DFT results

Calculations on tetragonal LiCa$_2$NTe in P4/mmm with PBEsol yield a polycrystalline shear modulus in the Voigt-Reuss-Hill approximation of 46.45 GPa, a Hill Young's modulus E$_H$ of 110.2 GPa, an elastic constant C$_{11}$ of 130.9 GPa, an elastic constant C$_{12}$ of 25.32 GPa and an elastic constant C$_{13}$ of 31.79 GPa.
Calculations on monoclinic In$_2$AlPSb$_2$ in Cm (pressure: 2 GPa) with LDA yield a calculated minimum direct band gap of 0.436 eV.
With revTPSS, we obtain for tetragonal zircon BiVO$_4$ (biaxial ε$_∥$ = -0.8%, (001) plane) a cell volume per atom of 14.3 Å³/atom. Experimentally, unstrained BiVO4 (I41/amd) has a volume of 14.63 Å³/atom (diffraction).
Calculations on Sn2AsS in R-3m (-3.6% uniaxial strain along [11-20]) with PBEsol yield a unit cell dimension c of 20.15 Å, a volumetric mass density of 6.199 g/cm^3, a mean distance to the closest neighbouring atom of 2.829 Å, a minimum first-shell distance around Sn of 2.826 Å, a largest Sn–ligand distance in the first coordination shell of 2.913 Å and a mean lateral strain ε$_{lat}$ of 1.333 %.